DFT results

Task: estimate the PBE+U result for VY3O6 (No. 36).
Answer: a-axis lattice constant 8.903 Å, lattice constant b 11.16 Å and c 5.511 Å

Q: What does PBE+U give for VFe2O5 (No. 63)?
A: The a-axis lattice constant is 3.818 Å, the lattice constant b is 9.967 Å and the c is 9.822 Å.

Task: estimate the GGA-PBEsol result for Hg2BaAs2 (No. 139).
Answer: a-axis lattice constant 4.541 Å, c 12.34 Å, theoretical density 8.983 g/cc and mean nearest-neighbor separation 2.901 Å

Task: estimate the GGA-PBE result for SnTiBa2O6 (No. 25).
Answer: a-axis lattice constant 4.104 Å, lattice constant b 8.146 Å, c 4.187 Å, theoretical density 6.373 g/cc and mean nearest-neighbor separation 2.148 Å

When HfSi (Pnma) is measured, a = 6.889, b = 3.772, c = 5.223 Å (diffraction, on the paper's own axes). When unstrained HfSi (FeB type, Pnma) is measured, the density is 10.27 g/cm³.
Q: What does GGA-PBEsol give for FeB-type HfSi (Pnma) (+1.2% biaxial strain in the (100) plane)?
A: The a-axis lattice constant is 6.773 Å, the lattice constant b is 3.811 Å, the c is 5.273 Å, the theoretical density is 10.08 g/cc, the mean nearest-neighbor separation is 2.590 Å and the shortest bond length from Si to its first coordination sphere is 2.480 Å.

Q: What does GGA-PBEsol give for Cd5MgSe3Te3 (No. 156) (uniaxial strain ∥ [0001]: +1%)?
A: The a-axis lattice constant is 4.428 Å, the c is 21.97 Å, the theoretical density is 5.367 g/cc, the mean nearest-neighbor separation is 2.700 Å, the shortest bond length from Se to its first coordination sphere is 2.637 Å and the maximum distance from Se to its first-shell neighbors is 2.683 Å.

When SiC (P63mc) is measured, a = 3.08, c = 15.1 Å (6H, 300 K) and the density is 3.2 g/cm³ (α (6H)).
Task: estimate the GGA-PBEsol result for 6H-SiC.
Answer: a-axis lattice constant 3.080 Å, c 15.12 Å, theoretical density 3.216 g/cc and mean nearest-neighbor separation 1.886 Å

Q: What does GGA-PBE give for CoCu5Sn6 (P-3m1)?
A: The a-axis lattice constant is 4.135 Å, the c is 15.32 Å, the theoretical density is 7.974 g/cc, the mean nearest-neighbor separation is 2.614 Å, the shortest bond length from Co to its first coordination sphere is 2.515 Å and the maximum distance from Co to its first-shell neighbors is 2.642 Å.

When WO2Cl2 (phase not stated) is measured, the density is 4.67 g/cm³.
Task: estimate the rev-vdW-DF2 result for WO2Cl2 (No. 26).
Answer: a-axis lattice constant 8.002 Å, lattice constant b 3.870 Å, c 7.664 Å, theoretical density 4.012 g/cc, mean nearest-neighbor separation 1.997 Å and shortest bond length from W to its first coordination sphere 1.785 Å

Task: estimate the GGA-PBEsol result for GeSiN2O (Cc) (+0.5% biaxial strain in the (001) plane).
Answer: a-axis lattice constant 9.191 Å, lattice constant b 5.677 Å, c 4.984 Å, theoretical density 3.697 g/cc, mean nearest-neighbor separation 1.701 Å and shortest bond length from O to its first coordination sphere 1.632 Å

Task: estimate the GGA-PBEsol result for VTaS5 (No. 107).
Answer: a-axis lattice constant 6.248 Å, c 11.07 Å, theoretical density 3.013 g/cc, mean nearest-neighbor separation 2.210 Å, shortest bond length from V to its first coordination sphere 2.160 Å and maximum distance from V to its first-shell neighbors 2.225 Å

Task: estimate the GGA-PBEsol result for SrHfBi2Sb4 (P4/mmm) (+3% biaxial strain in the (001) plane).
Answer: a-axis lattice constant 5.332 Å, c 7.810 Å, theoretical density 8.759 g/cc, mean nearest-neighbor separation 3.239 Å, shortest bond length from Sr to its first coordination sphere 3.454 Å and maximum distance from Sr to its first-shell neighbors 3.905 Å

Q: What does GGA-PBE give for CrPdO2 (No. 12) (under biaxial strain of +1.5% in the (001) plane)?
A: The a-axis lattice constant is 5.076 Å, the lattice constant b is 3.021 Å, the c is 6.278 Å, the theoretical density is 6.804 g/cc, the mean nearest-neighbor separation is 1.998 Å and the shortest bond length from Pd to its first coordination sphere is 2.025 Å.

Task: estimate the r²SCAN result for NbTaO5 (No. 10) (under biaxial strain of -1% in the (100) plane).
Answer: a-axis lattice constant 6.264 Å, lattice constant b 3.750 Å, c 7.267 Å, theoretical density 6.885 g/cc, mean nearest-neighbor separation 1.940 Å and shortest bond length from O to its first coordination sphere 1.911 Å

Q: What does PBE+D3(BJ) give for GaB3N3P (No. 8)?
A: The a-axis lattice constant is 13.84 Å, the lattice constant b is 2.803 Å, the c is 5.043 Å, the theoretical density is 3.185 g/cc, the mean nearest-neighbor separation is 1.552 Å and the cell angle beta (conventional cell) is 111.0 °.

Q: What does PBE+U give for Rb2Co3O4 (C2/c)?
A: The a-axis lattice constant is 15.44 Å, the lattice constant b is 6.580 Å, the c is 5.802 Å and the cell angle beta (conventional cell) is 101.6 °.